DFT-r2SCAN gives calcium ferrite-type magnesium aluminium oxide an ε_∞ of 3.09, an ε_ion of 11.8, a real part of the refractive index of 1.76, a birefringence δ of 0.010, a sub-gap reflectivity R of 0.076 and an electronic polarisability of 5.87 Å³ per formula unit. Measurements on MgAl2O4 (Fd-3m) find an electronic permittivity of 2.77 (300 K, infrared reflectance). Measurements on MgAl2O4 (spinel, Fd-3m) find a refractive index of 1.72 (visible light).

r2SCAN and r2SCAN+rVV10 predicts that Cl4 Ga1 In1 in #62 (remark: has imaginary modes) has an ε_∞ of 3.33, a real part of the refractive index of 1.82, a birefringence δ of 0.051, a sub-gap reflectivity R of 0.085, an electronic polarisability of 17.8 Å³ per formula unit and a highest LO frequency of the IR-active modes of 396 1/cm.